crystal & space group & functional & shear modulus [GPa] & Young's modulus (Y) [GPa] & measured \\
\hline
triclinic In$_2$Fe$_3$O$_6$ & P$\bar{1}$, triclinic & r2SCAN+U & 53 & 137 & - \\
orthorhombic molybdenum hemicarbide & Pbcn, orthorhombic & r2SCAN & 156 & 401 & shear modulus 139 GPa (ultrasonic pulse-echo), Young's modulus 351 GPa (ultrasonic pulse-echo) \\
orthorhombic ordered Cr$_2$Se$_{0.5}$S$_{2.5}$ & Iba2, orthorhombic & r2SCAN+rVV10 & 50 & 128 & - \\
triclinic Be$_3$ZnP$_2$N$_6$ & P1, triclinic & r2SCAN & 158 & 382 & - \\
Hf3Ti4Fe16In & P-43m & r2SCAN & 88 & 221 & - \\
rhombohedral Ni$_8$HgO$_9$ & R$\bar{3}$m, rhombohedral & r2SCAN+U & 41 & 115 & - \\
InGaSbAs & P3m1 & r2SCAN+rVV10 & 26 & 68 & - \\
tetragonal Ru$_2$SrAs$_2$ & I4/mmm, tetragonal & r2SCAN & 42.6 & 109 & - \\